crystal	space group	case	theory	remark	result	expt.
AuTmGe	P6₃mc	-	SCAN+rVV10	-	D(E) averaged from about 0.2 eV below to about 0.2 eV above E_F 1.756 states/eV per atom; spin polarisation of the electronic states near the Fermi level -89.25 %; maximum site-projected spin moment 1.692 μ_B	-
Al₃CuPt₄	P2/m	-	WC	-	D(E) averaged from about 0.2 eV below to about 0.2 eV above E_F 0.317 states/eV per atom	-
TaZrSr₂O₆	Fm3̄m	[110] axis strained uniaxially by -0.5%	DFT-LDA	-	D(E) averaged from about 0.2 eV below to about 0.2 eV above E_F 0.189 states/eV per atom	-
IrCuBr₆	C2/m	using the CuIrCl₆ cell parameters	optPBE-vdW	-	D(E) averaged from about 0.2 eV below to about 0.2 eV above E_F 0.778 states/eV per atom	-
MnV₅Si₂	P4̄m2	-	SCAN	-	D(E) averaged from about 0.2 eV below to about 0.2 eV above E_F 0.613 states/eV per atom	-
AlCu₃Ag₄	I4/mmm	-	r²SCAN	-	D(E) averaged from about 0.2 eV below to about 0.2 eV above E_F 0.284 states/eV per atom	-
Mo₄SiC₂P	P6̄m2	-	GGA-PBEsol	-	D(E) averaged from about 0.2 eV below to about 0.2 eV above E_F 0.615 states/eV per atom	-
Ni₄Zr₃	I4/mmm	-	r²SCAN	-	D(E) averaged from about 0.2 eV below to about 0.2 eV above E_F 0.841 states/eV per atom	-
Nb2Pt5Al	Pmmm	-	GGA-PBEsol	-	D(E) averaged from about 0.2 eV below to about 0.2 eV above E_F 0.991 states/eV per atom	-
NpGa2	Fd-3m	-	PBEsol+SOC	-	D(E) averaged from about 0.2 eV below to about 0.2 eV above E_F 1.772 states/eV per atom; maximum site-projected spin moment 3.446 μ_B; magnitude of the largest atomic orbital magnetic moment 2.690 μ_B	NpGa2 (P6/mmm): ordered moment 2.39 μB (for Np, Mössbauer spectroscopy and magnetization)
AgCoCaSi₂	I4̄m2	-	WC	-	D(E) averaged from about 0.2 eV below to about 0.2 eV above E_F 0.699 states/eV per atom; spin polarisation of the electronic states near the Fermi level -21.02 %; maximum site-projected spin moment 0.787 μ_B	-
BiTaK₂Se₆	R3	-	DFT-LDA	doubtful: the cells may differ in a second way, such as a distortion that only some of them made, so their differences needn't come from the stated change	D(E) averaged from about 0.2 eV below to about 0.2 eV above E_F 0.603 states/eV per atom	-
CoIrRu	P3m1	under 12 GPa pressure	LAK	-	D(E) averaged from about 0.2 eV below to about 0.2 eV above E_F 0.768 states/eV per atom; spin polarisation of the electronic states near the Fermi level -4.66 %; maximum site-projected spin moment 2.173 μ_B	-
ScSb	Pm-3m	-	rVV10	-	D(E) averaged from about 0.2 eV below to about 0.2 eV above E_F 1.367 states/eV per atom	-
ZnNiCo₂Sc₄	R3̄m	+4.5% uniaxial deformation along [11̄00], cell otherwise fixed	r²SCAN	-	D(E) averaged from about 0.2 eV below to about 0.2 eV above E_F 0.689 states/eV per atom; uniaxial stress (+ tensile, − compressive) 7.026 GPa	-
HgNi₂Co	P4/mmm	using the CoNi₂Zn cell parameters	GGA-PBEsol	-	D(E) averaged from about 0.2 eV below to about 0.2 eV above E_F 0.879 states/eV per atom; average v_F 3.028 10⁵ m/s; spin polarisation of the electronic states near the Fermi level -58.98 %; Hill-averaged shear modulus G_H 111.9 GPa; Hill-averaged Young's modulus 305.0 GPa; elastic constant C11 624.5 GPa	-
ZrW2CrN2	P4mm	-	r²SCAN	-	D(E) averaged from about 0.2 eV below to about 0.2 eV above E_F 0.356 states/eV per atom	-
Al₂MgCo₄Mn	Pmmm	-	GGA-PBEsol	-	D(E) averaged from about 0.2 eV below to about 0.2 eV above E_F 0.596 states/eV per atom; spin polarisation of the electronic states near the Fermi level 47.42 %; Hill-averaged shear modulus G_H 105.8 GPa; Hill-averaged Young's modulus 263.7 GPa; maximum site-projected spin moment 2.543 μ_B; Poisson's ratio (Hill) 0.245	-
Ag₄SeO₅	I4/m	using the Ag₄TeO₅ cell parameters	GGA-PBEsol	-	D(E) averaged from about 0.2 eV below to about 0.2 eV above E_F 0.341 states/eV per atom	-
SrScAg2Ga2	P-3m1	+2.25% uniaxial strain along [0001]	GGA-PBEsol	-	D(E) averaged from about 0.2 eV below to about 0.2 eV above E_F 0.535 states/eV per atom; strain energy 2.847 meV/atom; uniaxial stress (+ tensile, − compressive) 1.857 GPa	-
PdNiCo₂	P2₁/m	-	r²SCAN	-	D(E) averaged from about 0.2 eV below to about 0.2 eV above E_F 0.971 states/eV per atom; spin polarisation of the electronic states near the Fermi level -74.49 %; maximum site-projected spin moment 1.981 μ_B	-
Co₂Pt	Fd3̄m	-	GGA-PBEsol	-	D(E) averaged from about 0.2 eV below to about 0.2 eV above E_F 1.408 states/eV per atom; spin polarisation of the electronic states near the Fermi level -82.92 %; Hill-averaged shear modulus G_H 82.84 GPa; Hill-averaged Young's modulus 223.6 GPa; elastic constant C11 334.6 GPa; elastic constant C12 203.9 GPa	-
AlAg₇	P1̄	-	r2SCAN+SOC	-	D(E) averaged from about 0.2 eV below to about 0.2 eV above E_F 0.262 states/eV per atom	-
Cd₂SnS₂Se	I4mm	under biaxial strain of +0.75% in the (110) plane	DFT-LDA	-	D(E) averaged from about 0.2 eV below to about 0.2 eV above E_F 0.165 states/eV per atom	-
MoTiNbS₆	P3m1	-	rVV10	-	D(E) averaged from about 0.2 eV below to about 0.2 eV above E_F 0.498 states/eV per atom	-
Al₂GaCo	Cmcm	under biaxial strain of -3% in the (010) plane	r²SCAN	-	D(E) averaged from about 0.2 eV below to about 0.2 eV above E_F 0.306 states/eV per atom; strain energy 16.37 meV/atom; average in-plane stress (σ_xx + σ_yy)/2 (tensile > 0) -6.736 GPa	-
AlRu₃Ni₄	Pmmm	under biaxial strain of +1.5% in the (001) plane	WC	-	D(E) averaged from about 0.2 eV below to about 0.2 eV above E_F 1.231 states/eV per atom	-
Dy₄SiSe₃	I4/mmm	-	r2SCAN+SOC	-	D(E) averaged from about 0.2 eV below to about 0.2 eV above E_F 1.764 states/eV per atom; maximum site-projected spin moment 4.561 μ_B; magnitude of the largest atomic orbital magnetic moment 1.049 μ_B	-
cubic perovskite FeSrO₃	Pm3̄m	under biaxial strain of -1% in the (001) plane	HSE	-	D(E) averaged from about 0.2 eV below to about 0.2 eV above E_F 0.066 states/eV per atom; spin polarisation of the electronic states near the Fermi level 100 %; maximum site-projected spin moment 3.666 μ_B	FeSrO3 (Pm-3m): ordered moment 2.96 μB (for Fe, at 2 K, by neutron diffraction, on a single crystal)
MoZrVTe6	Cm	-	r2SCAN+rVV10	-	D(E) averaged from about 0.2 eV below to about 0.2 eV above E_F 0.424 states/eV per atom	-
SnAuCu	I4/mmm	under biaxial strain of +3% in the (001) plane	HSE	-	D(E) averaged from about 0.2 eV below to about 0.2 eV above E_F 0.270 states/eV per atom; average in-plane stress (σ_xx + σ_yy)/2 (tensile > 0) 3.316 GPa	-
Al2Co3	R-3m	-	r²SCAN	-	D(E) averaged from about 0.2 eV below to about 0.2 eV above E_F 0.693 states/eV per atom; spin polarisation of the electronic states near the Fermi level -58.67 %; maximum site-projected spin moment 1.680 μ_B	-